Calculated properties

With PBE+D3(BJ), we obtain for Mo4SSe7 (space group Cm) (+1.6% biaxial strain in the (100) plane) a volume of 19.9 Å³ per atom. Calculations on VWN (space group Cm) with SCAN (remark: doubtful: it includes the strain energy of another functional's geometry) yield an energy of formation of -0.58 eV per atom. With PET-OMat-S (machine-learned potential), we obtain for LaCeNiO4 (space group I4mm) (remark: doubtful: it relaxed to a cell whose proportions differ from the given one's by over 8%) a bulk modulus of 141 GPa. With r2SCAN+D3(BJ), we obtain for Mo$_2$Re$_2$SSe$_7$ (space group P3m1) (at 2 GPa) a density of states within about 0.4 eV of the Fermi level of 0.549 states/eV per atom. Calculations on Nb$_2$WMo$_2$ (space group R$\bar{3}$m) (-3% biaxial strain parallel to (0001)) with DFT-LDA yield a density of states within about 0.2 eV of the Fermi level of 0.531 states/eV per atom. With PET-OMAD-S (machine-learned potential), we obtain for Ga3AlB2N6 (space group Cm) (at 8 GPa) a volume of 9.0 Å³ per atom. Calculations on HfSiSe (space group P4/nmm) (+1% biaxial strain parallel to (001)) with PET-OMat-S (machine-learned potential) (remark: without LO-TO splitting) yield a top optical phonon of 328 cm⁻¹. With BLYP, we obtain for CSi$_2$ (space group P3m1) (remark: doubtful: it includes the strain energy of another functional's geometry) an energy of formation of 0.71 eV per atom. Calculations on HfZrTi$_2$N$_4$ (space group Cmmm) (+3% biaxial strain parallel to (001)) with r²SCAN yield a density of states within about 0.2 eV of the Fermi level of 0.453 states/eV per atom, an energy relative to the unstrained cell of 31.94 meV/atom and a mean in-plane stress, positive in tension of 15.32 GPa. Calculations on B1 CaTe (-2% uniaxial deformation along [001]) with revPBE yield a computed smallest direct gap of 2.534 eV. Calculations on CoNiTaSi (space group P4mm) with PET-OMat-S (machine-learned potential) yield an energy of formation of -0.27 eV per atom. With SevenNet-l3i5 (machine-learned potential), we obtain for BAlAsBi (space group P3m1) a bulk modulus of 51 GPa. With rev-vdW-DF2, we obtain for CdSnCl4 (space group C2/m) a volume of 27.3 Å³ per atom. Experimentally, Te (P3221) has a C44 of 30.94 GPa (trigonal, single crystal, 298 K), a Poisson's ratio of 0.33 (hexagonal), a longitudinal speed of sound of 2610 m/s (hexagonal, 293 K), a transverse speed of sound of 1.41 km/s (polycrystal, 98% dense, ultrasonic pulse-echo) and a Debye temperature of 153 K (trigonal). With DFT-LDA, we obtain for trigonal Te (remark: doubtful) an elastic constant C44 of 51.06 GPa, a Poisson's ratio (Hill average) of 0.238, a longitudinal speed of sound in a polycrystal of 3.345 km/s, a transverse speed of sound in a polycrystal of 1.962 km/s and an elastic Debye temperature of 206.2 K. Calculations on SnSi$_5$C$_6$ (space group P3m1) (at 10 GPa) with PET-MAD-S 1.6 (machine-learned potential) yield a volume of 10.8 Å³ per atom. With DFT-LDA, we obtain for ordered Sn$_{0.25}$Ge$_{0.375}$Si$_{0.375}$ (space group P3m1) a bulk modulus of 70 GPa.